First-principles data

Mg₂AsCl [P3m1, No. 156], -2.4% (0001) biaxial strain by MACE-MPA-0+D3(BJ) (machine-learned potential) => E(ε) − E(0) 9.030 meV per atom, average in-plane stress (tensile positive) -2.735 GPa
Sr₂MgB₂Se₆ [C2/m, No. 12] by SevenNet-l3i5 (machine-learned potential) => K0 31 GPa
RuSi₂ [P6/mmm, No. 191] by GGA-PBEsol => formation energy per atom 0.17 eV per atom; vs expt.: RuSi2 (phase not stated): formation enthalpy = -16 kcal/mol, or -0.231 eV/atom (298 K)
cubic barium zirconate by AM05 => electron band mass 0.47 m_0
Hf7NbN8 [C2/m] by GGA-PBEsol => formation energy per atom -1.87 eV per atom
scheelite-type silver pertechnetate [I4₁/a, No. 88] by r²SCAN => directionally averaged hole effective mass (harmonic mean) 2.134 m_0
L12 Pd₃Sn by GGA-PBE => a 4.039 angstrom, ρ 11.04 g/cm3, avg. NN distance rNN 2.856 angstrom; vs expt.: a = 3.97 Å (cubic (fcc))
Co₂PtNi [C2/m, No. 12] by EAM (force field) => K0 194 GPa
open-framework silicon (Si24) by GGA-PBE => volume 22.1 A^3/atom; vs expt.: Si (Fd-3m): volume = 20.02 Å³/atom (diffraction)
TaNbN₂ [P6̄, No. 174] by PET-MAD-S 1.6 (machine-learned potential) => formation energy per atom -1.29 eV per atom
Pt2Mo-type VNi2 [Immm] by LAK => mean density of states in a window of roughly ±0.2 eV centred on EF 0.837 states/eV per atom, mean Fermi velocity ⟨vF⟩ 3.518 10⁵ m/s
In₄Se₃S [P3m1, No. 156], +2% (0001) biaxial strain by PBE+D3(BJ) => a 4.075 angstrom, lattice constant c 16.38 angstrom, ρ 5.134 g/cm3, avg. NN distance rNN 2.648 angstrom, minimum distance from Se to its nearest neighbors 2.668 angstrom, first-shell Se bond distance (max.) 2.671 angstrom